Simulation summary

| compound | space group | case | experiment | functional | remark | result |
|---|---|---|---|---|---|---|
| monoclinic CaMg<sub>5</sub>GaSn | #15 | - | - | PET-MAD-S 1.6 (machine-learned potential) | - | volume 24.3 Å³/atom |
| trigonal PbMn<sub>2</sub>Cl<sub>6</sub> | #162 | +2% [0001] uniaxial strain | - | PBEsol+DMFT | - | largest lasting moment of a d shell in the paramagnet 4.849 μB; largest instantaneous moment of a d shell 4.864 μB |
| Zr2IrCo | R-3m | - | - | DFT-PBEsol | - | volume 16.7 Å³/atom |
| tetragonal ordered Cs<sub>0.5</sub>K<sub>0.5</sub>CuC<sub>2</sub> | #123 | - | - | DFT-PBEsol | doubtful | hole mass (harmonic mean over directions) 0.966 m_e |
| LaCoRhPt3 | Imma | - | - | AM05 | not the ground state | density of states within about 0.4 eV of the Fermi level 1.105 states/eV per atom; spin polarisation near the Fermi level -26.94 %; largest spin moment on one atom 1.528 μB |
| Zn3SnHg2S6 | P1 | - | - | DFT-PBEsol | - | energy of formation -0.47 eV/atom |
| orthorhombic SiS | #36 | +0.75% [100] uniaxial strain | - | HSE06+D3(BJ) | doubtful: the cells may differ in a second way, such as a distortion that only some of them made, so their differences needn't come from the stated change | calculated smallest direct gap 0.781 eV |
| BaTiSe3 | Pm-3m | - | BaTiSe3 (P31c): band gap 0.2 eV (lowest absorption edge in polarised infrared transmission) | TM | - | calculated band gap 0.00 eV |
| hexagonal Ni<sub>2</sub>PbGa<sub>2</sub> | #194 | - | - | MACE-MPA-0 (machine-learned potential) | - | volume 17.6 Å³/atom |
| hexagonal SrAg<sub>2</sub> | #191 | - | - | DFT-r2SCAN | - | density 6.299 g/cm³; mean distance to the nearest neighbour 2.974 Å; lattice constant a 4.763 Å; lattice constant c 4.070 Å; mean distance from the Sr site to its 12 nearest neighbours 3.421 Å |
| monoclinic KLi<sub>2</sub>Ag<sub>3</sub>O<sub>6</sub> | #12 | - | - | DFT-PBEsol | - | volume 13.2 Å³/atom |
| monoclinic MnFe<sub>2</sub>SiGe | #6 | - | - | DFT-r2SCAN | - | density 6.675 g/cm³; mean distance to the nearest neighbour 2.410 Å; lattice constant a 6.583 Å; lattice constant b 3.950 Å; lattice constant c 10.23 Å; β of the conventional cell 90.09 ° |
| monoclinic C<sub>7</sub>H<sub>4</sub>NiO<sub>2</sub>S<sub>7</sub> | #15 | - | volume 15.38 Å³/atom (diffraction) | optB88-vdW+U | - | volume 14.8 Å³/atom |
| orthorhombic K<sub>2</sub>TlPO<sub>4</sub> | #44 | - | - | DFT-HSE06 | - | longest distance from O to its first shell of neighbours 1.552 Å |
| PtAu2AgIn2 | R3m | at 3 GPa | - | SevenNet-0 (machine-learned potential) | - | volume 21.4 Å³/atom |
| TaNb2Mo4 | R3m | - | - | DFT-HSE06 | - | energy of formation 0.32 eV/atom |